When Li3CuO3 (lithium copper oxide) (P4_2/mnm) (biaxially strained by +1.5% in the (001) plane) is calculated with DFT-LDA, the calculated energy band gap is 0.9 eV. Experiment gives Li3CuO3 (phase not stated) a band gap of 0.88 eV (298 K, n-type).
We ran MACE-MPA-0 (machine-learned potential) on KLiTa2O6 (potassium lithium tantalum oxide) (R3) (at 6 gigapascals) and found that its V/N is 12 A^3/atom.
When Ga2AlN3 (gallium aluminum nitride) (P3m1) (biaxially strained by +1.2% in the (10-10) plane) is calculated with HSE06@PBE, the calculated energy band gap is 3.2 eV. In experiments on Ga2AlN3 (alloy, P63mc), the band gap is 4.09 eV (film, photoluminescence peak).
We ran PBE0 on Al7P4As2Sb (Cm) and found that its calculated minimum direct band gap is 2.045 eV.
When a two-dimensional structure of MoReS4 (molybdenum rhenium sulfide) (biaxial strain ε_∥ = +1.6%) is calculated with GGA-PBEsol (remark: doubtful: the average over energy may be far from the value at the Fermi level itself, and can even change the other way), the N(E) within ~0.2 eV of E_F is 0.586 states/eV per atom.
When hexagonal Laves phase TiFe2 is calculated with GGA-PBEsol, the magnetization M is 0.4 μ_B/atom.
When MgAs2O6 (P4_2/mnm) is calculated with GGA-PBEsol, the bulk modulus B_0 is 196 GPa.
When tetragonal hafnium oxide (biaxially strained by +1% in the (001) plane) is calculated with GGA-PBEsol (remark: doubtful), the static relative permittivity is 121. As measured, unstrained HfO2 (phase not stated) has a static permittivity of 21 (approximate value).
We ran DFT-LDA on the Au-Cu-Sn compound AuCuSn2 (P-3m1) and found that its ΔE_f is -0.2 eV atom⁻¹.
We ran MACE-MPA-0 (machine-learned potential) on TlLiI2 (thallium lithium iodide) (P4/mmm) and found that its ΔE_f is -0.9 eV atom⁻¹.
When CsO3Cl (R3m) is calculated with GGA-PBE, the lattice parameter a is 6.482 Å, the density is 3.334 g/cm³, the nearest-neighbor distance averaged over all atoms is 1.869 Å, the shortest Cl–neighbor distance in the first coordination shell is 1.510 Å and the first-shell Cl bond distance (max.) is 1.510 Å. Experiment gives it a = 6.424, c = 8.254 Å and a density of 3.57 g/cm³.
When ordered In0.5Al0.5Sb (R3m) (under uniaxial strain of -3% in the [0001] direction) is calculated with GGA-PBE, the avg. transverse strain ε_T is 0.693 %.
When the Ta-Ag compound TaAg3 (Pm-3m) (under uniaxial strain of -1.5% in the [111] direction) is calculated with EAM (force field), the V/N is 17 A^3/atom.
We ran MACE-MPA-0 (machine-learned potential) on C15 YIr2 (biaxially strained by -1.5% in the (001) plane) (remark: without LO-TO splitting) and found that its highest-frequency Γ mode without LO–TO splitting is 227 cm-1.
We ran GGA-PBEsol on TaSiGe2 (P-4m2) and found that its frequency of the lowest Γ-point optical mode (negative values denote imaginary frequencies) is -31.43 cm-1.
We ran optB88-vdW on pre-perovskite lead titanate (under uniaxial strain of +1% in the [110] direction) and found that its CBM effective mass is 1.07 m₀.